First-principles data

According to r2SCAN, Pt₃GeBi₂ (space group Cmcm, #63) has a width of the hyperbolic region of 0.00 eV and an avg. Im ε_inter for λ from 800 to 2500 nm of 69. Experimentally, InP (P63mc) has a hole mass of 0.25 m_e (nanostructure, in the basal plane, magneto-photoluminescence up to 29 T) and a hole mass of 0.81 m_e (nanostructure, along c, magneto-photoluminescence up to 29 T). At the r²SCAN+rVV10 level, wurtzite InP (space group P63mc) shows an in-plane (ab) hole effective mass of 0.61 m₀ and a hole effective mass along c of 0.98 m₀.